Computed values

| formula | space group | system | experiment | theory | remark | result |
|---|---|---|---|---|---|---|
| hexagonal InO$_3$Sc | P6$_3$/mmc, hexagonal | - | - | GW (G₀W₀@PBE) | - | theoretical minimum direct band gap 3.589 eV |
| tetragonal Hf$_2$SbW | P4/mmm, tetragonal | - | - | DFT-PBEsol | - | elastic stiffness coefficient c$_{13}$ 103.5 GPa; elastic stiffness coefficient c$_{33}$ 239.4 GPa; elastic stiffness coefficient c$_{44}$ 73.46 GPa; orientationally averaged unscreened plasma frequency 4.730 eV; in-plane Drude plasma frequency 4.018 eV; c-axis unscreened plasma energy 5.901 eV |
| monoclinic BaMnOS | P2$_1$/m, monoclinic | in the BaCoSO lattice | - | HSEsol | - | total magnetic moment per atom 0.0 Bohr magnetons per atom |
| rhombohedral Ba$_2$CuIr | R3m, rhombohedral | +0.75% (0001) biaxial strain | - | DFT-PBEsol | - | electronic DOS in a window of about ±0.2 eV centered on the Fermi energy 0.453 states/eV per atom; E$_{strained}$ − E$_{unstrained}$ 1.153 meV/atom; mean in-plane stress (negative in compression) 0.740 GPa |
| trigonal AsAuPb | P3m1, trigonal | - | - | SevenNet-l3i5 (machine-learned potential) | - | min. optical phonon freq. at Γ (imag. as negative) 44.59 1/cm |
| orthorhombic Ag$_2$HgS$_2$SiTe$_2$ | Fmm2, orthorhombic | - | - | DFT-PBEsol | without LO-TO splitting | highest-frequency Γ mode without LO–TO splitting 477 1/cm |
| triclinic ordered GaSe$_{0.75}$S$_{1.25}$ | P1, triclinic | -2.4% (001) biaxial strain | - | DFT-PBEsol | without LO-TO splitting | highest-frequency Γ mode without LO–TO splitting 387 1/cm |
| merenskyite (PdTe$_2$) | - | under uniaxial strain of -2.25% in the [0001] direction, other dimensions fixed | - | PET-OMat-S (machine-learned potential) | - | E$_{strained}$ − E$_{unstrained}$ 2.985 meV/atom; axial stress under uniaxial loading (tensile positive) -1.680 GPa |
| tetragonal ordered Ba$_{0.25}$Ca$_{0.75}$Se | P4/mmm, tetragonal | - | - | DFT-r2SCAN | without LO-TO splitting | highest-frequency Γ mode without LO–TO splitting 229 1/cm |
| tetragonal CaCu$_2$GaSi | I4mm, tetragonal | in the CaRh$_2$GaSi lattice | - | DFT-PBEsol | - | phonon contribution to the basal-plane electrical resistivity at 300 K 17.39 μΩ·cm; c-axis electron-phonon resistivity at 300 K 11.36 μΩ·cm; EPC constant λ 0.466; electronic mean free path at T = 300 K 7.483 nm |
| MgCd3F8 | Immm | - | - | PET-MAD-S 1.6 (machine-learned potential) | - | V/N 14 Å³/atom |
| tetragonal BeOsPb | I4mm, tetragonal | - | - | DFT-r2SCAN | - | V/N 16 Å³/atom |
| LaPt2Al2 | I4/mmm | - | - | DFT-r2SCAN | - | electronic DOS in a window of about ±0.2 eV centered on the Fermi energy 0.611 states/eV per atom; orientationally averaged unscreened plasma frequency 5.805 eV; in-plane Drude plasma frequency 6.488 eV; (ρλ)_avg over directions 9.564 10⁻¹⁶ Ω m²; ab-plane ρ × λ 7.621 10⁻¹⁶ Ω m²; out-of-plane (c-axis) ρλ product 19.51 10⁻¹⁶ Ω m² |
| In5SnSb3Te | P1 | -1.2% uniaxial strain along [010] | - | PET-OMat-S (machine-learned potential) | - | min. optical phonon freq. at Γ (imag. as negative) 40.12 1/cm |
| orthorhombic C$_2$CoLa | Amm2, orthorhombic | - | - | DFT-HSE06 | - | electronic DOS in a window of about ±0.2 eV centered on the Fermi energy 0.095 states/eV per atom |
| monoclinic AsCl$_4$Sb$_3$Te$_4$ | Cm, monoclinic | - | - | DFT (LDA) | doubtful | effective mass of electrons 0.26 m₀ |
| cubic MgNTi$_3$ | Pm$\bar{3}$m, cubic | in the MgZr$_3$N lattice | - | DFT-r2SCAN | - | electronic DOS in a window of about ±0.2 eV centered on the Fermi energy 0.925 states/eV per atom |
| rhombohedral AgCu$_3$MgSn | R3m, rhombohedral | - | - | PET-OMAD-S (machine-learned potential) | - | min. optical phonon freq. at Γ (imag. as negative) 36.84 1/cm |
| thortveitite-type In$_2$O$_7$Si$_2$ | - | -2% strain applied along the [001] axis | In2O7Si2 (C2/m): a = 6.626, b = 8.604, c = 4.707 Å (single crystal, 300 K, single-crystal X-ray diffraction, on the paper's own axes); unstrained In2O7Si2 (C2/m): density = 5.112 g/cm³ | DFT-HSE06 | - | a 6.667 Å; lattice parameter b 8.715 Å; c-axis lattice parameter 4.621 Å; ρ$_{calc}$ 5.046 g/cm³; average nearest-neighbor distance 1.712 Å; minimum distance from O to its nearest neighbors 1.608 Å |
| orthorhombic Al$_4$InLa$_2$Sn$_3$ | Amm2, orthorhombic | - | - | DFT-r2SCAN | doubtful: it relaxed to a cell whose proportions differ from the given one's by over 8% | enthalpy of formation -0.3 eV per atom |
| tetragonal CrNW | P4/nmm, tetragonal | - | - | DFT-r2SCAN | - | ρ$_{calc}$ 13.04 g/cm³; average nearest-neighbor distance 2.068 Å; a 2.951 Å; c-axis lattice parameter 7.306 Å; ⟨d$_{NN}$⟩ (W site, 5-fold coordination) 2.156 Å |
| rhombohedral In$_5$N$_3$P$_2$ | R3m, rhombohedral | - | - | PET-MAD-S 1.6 (machine-learned potential) | - | V/N 19 Å³/atom |
| trigonal Pt$_2$SrZn$_2$Zr | P$\bar{3}$m1, trigonal | - | - | DFT-PBEsol | without LO-TO splitting | highest-frequency Γ mode without LO–TO splitting 216 1/cm |
| rhombohedral C$_2$SiZr | R3m, rhombohedral | - | - | CHGNet 0.3.0 (machine-learned potential) | without LO-TO splitting | highest-frequency Γ mode without LO–TO splitting 840 1/cm |